Calculated properties

Compound	Symmetry	System	measured	Theory	Remark	Result
ordered MnSi$_{0.75}$Ge$_{0.25}$	No. 146	-	-	AM05	doubtful: it includes the strain energy of another functional's geometry	ΔE$_f$ -0.5 eV/atom
ordered ThSe$_{1.5}$S$_{1.5}$	No. 6	-	-	r2SCAN+D3(BJ)	-	electron effective mass m* 0.58 mₑ
ordered Sc$_{0.6}$In$_{0.4}$N	No. 139	-	-	PBEsol	-	single-crystal elastic constant C13 124.7 GPa; single-crystal elastic constant C33 325.8 GPa; single-crystal elastic constant C44 133.8 GPa; Poisson's ratio from the Hill-averaged bulk and shear moduli 0.235; longitudinal wave velocity of the polycrystalline aggregate 7.742 km s⁻¹; transverse acoustic velocity v$_T$ in polycrystalline form 4.558 km s⁻¹
Pd2Ni3	C2/m	(001) surface, 5.5 Å film	-	PBE	-	work function 4.7 eV
Ti$_2$Ag	No. 139	-	-	PET-OMat-S (machine-learned potential)	-	volume 17 Å³ per atom
CaFe$_2$PAs	No. 107	-	-	LDA	without LO-TO splitting	maximum zone-center phonon frequency (no LO-TO splitting) 433 cm-1
ordered Mg$_{0.5}$Zn$_{0.5}$Se	No. 166	neutral Mg-on-Zn antisite, 28-atom cell, from the pure elements	-	MACE-MPA-0+D3(BJ) (machine-learned potential)	-	E$_{form}$ -1.8 eV
Zn$_2$PI	-	neutral Zn-site vacancy (3-fold site) in a sheet, 36-atom cell, from the pure elements	-	PET-OMat-S (machine-learned potential)	-	E$_{form}$ 2.8 eV
MoSeTe	No. 31	ultrathin sheet, 3 layers	-	PBE+D3(BJ)	-	electronic DOS in a window of about ±0.2 eV centered on the Fermi energy 0.315 states/eV per atom
dicobalt boride	No. 140	C incorporated on the B sublattice, 25% C	-	MS2	-	electronic DOS in a window of about ±0.4 eV centered on the Fermi energy 0.595 states/eV per atom; spin polarization ratio near the Fermi energy -43.84 %; net magnetic moment of the simulation cell (spin only) 9.882 μB; maximum site-projected spin moment 1.294 μB
(110)-oriented ordered Hf$_{0.5}$Ti$_{0.5}$Si surface	No. 11	12.0 Å film	-	PBE	-	avg. NN distance r$_{NN}$ 2.513 Å; separation of the film's two opposite outermost atomic planes 10.82 Å; closest atom–atom distance 2.377 Å
ordered Cd$_{0.5}$Hg$_{0.5}$Se	No. 115	neutral Hg-on-Cd antisite, 32-atom cell, from the pure elements	-	PBEsol	-	E$_{form}$ 0.7 eV
CrNiTe$_2$	-	(11-20)-oriented slab, about 8 Å thick	-	PBE	-	electronic DOS in a window of about ±0.2 eV centered on the Fermi energy 0.753 states/eV per atom; spin polarization ratio near the Fermi energy 28.40 %; maximum site-projected spin moment 3.027 μB
Bi$_4$TeSe$_2$	No. 12	-	-	PBE+D3(BJ)	-	volume 31 Å³ per atom
(110)-oriented TiVCN surface	No. 123	8.3 Å film	-	r2SCAN	-	avg. NN distance r$_{NN}$ 2.008 Å; separation of the film's two opposite outermost atomic planes 6.425 Å; closest atom–atom distance 1.896 Å
Sc$_2$In$_3$AlN$_6$	No. 12	-	-	PBEsol	-	ΔE$_f$ -0.8 eV/atom
NbSiC$_2$	No. 8	-	-	MACE-MPA-0 (machine-learned potential)	-	volume 12 Å³ per atom
HfMoCO	No. 156	Nb incorporated on the Hf sublattice, 11.1% Nb	-	LDA	-	electronic DOS in a window of about ±0.4 eV centered on the Fermi energy 0.419 states/eV per atom
AlGa$_2$Nb$_3$N$_8$	No. 6	-	-	SevenNet-l3i5 (machine-learned potential)	-	G$_{Hill}$ 30.22 GPa; Young's modulus E in the Hill approximation 84.33 GPa; frequency of the highest optical mode at Γ in the computed cell 863.4 cm-1; mixing energy relative to Ga$_3$Nb$_3$N$_8$ and Al$_3$Nb$_3$N$_8$ in the P-6 structure 0.819 meV per atom; Poisson's ratio from the Hill-averaged bulk and shear moduli 0.395; longitudinal wave velocity of the polycrystalline aggregate 6.249 km s⁻¹
(10-10)-oriented VMoN$_2$ surface	No. 164	4.9 Å film	-	PBE	-	electronic DOS in a window of about ±0.2 eV centered on the Fermi energy 0.566 states/eV per atom
cadmium monoxide	No. 225	-	-	r2SCAN	-	G$_{Hill}$ 53.28 GPa; Young's modulus E in the Hill approximation 142.8 GPa; single-crystal elastic constant C11 222.3 GPa; single-crystal elastic constant C12 112.7 GPa; single-crystal elastic constant C44 52.30 GPa; Poisson's ratio from the Hill-averaged bulk and shear moduli 0.341
(110)-oriented Hf$_2$PtCu surface	No. 123	4.7 Å film	-	RPBE	-	work function 3.9 eV
(010)-oriented SnGe$_2$SeTe$_2$ surface	No. 8	8.3 Å film	-	HSE06@PBE	-	electron affinity χ 3.9 eV
ordered Cd$_{0.5}$Zn$_{0.5}$ClBr	No. 8	ultrathin sheet, 1 layer	-	PBE+D3(BJ)	-	electron effective mass m* 0.40 mₑ
InGaAlN$_3$	No. 8	-	-	PBE	-	lattice parameter a 12.21 Å; lattice constant b 3.290 Å; c 7.835 Å
(110)-oriented alpha-copper indium selenide surface	-	8.1 Å film	CuInSe2 (I-42d): ionisation energy = 5.65 eV (single crystal, (011) face, photoelectron spectroscopy)	PBEsol	-	VBM depth below vacuum 5.1 eV
1T-niobium(IV) sulfide	No. 164	-	NbS2 (phase not stated): formation enthalpy = -356 kJ/mol (298.15 K)	optB88-vdW	doubtful: it includes the strain energy of another functional's geometry	ΔE$_f$ -1.2 eV/atom
(0001)-oriented β-trisilicon tetranitride surface	-	4.4 Å film	-	PW91	-	VBM depth below vacuum 5.9 eV
NbWSe$_4$	No. 164	vanadium incorporated on the W sublattice, 1 in 6	-	PBE+D3(BJ)	doubtful	electronic DOS in a window of about ±0.4 eV centered on the Fermi energy 0.481 states/eV per atom
(001)-oriented iridium(IV) oxide surface	No. 136	7.9 Å film	-	WC	doubtful: it includes the strain energy of another functional's geometry	surface energy 2.8 J/m2
ordered In$_{0.4}$Ga$_{0.2}$Al$_{0.4}$P	No. 8	Sb incorporated on the P sublattice (site 3 of 5), 1 in 15	-	LAK	doubtful: it includes the strain energy of another functional's geometry	substitutional energy 0.9 eV
3R-moly disulfide	-	ultrathin sheet, 4 layers	MoS2 (2H monolayer, P63/mmc): ionisation energy = 6.02 eV (monolayer, UPS)	r2SCAN+rVV10	doubtful	VBM depth below vacuum 5.4 eV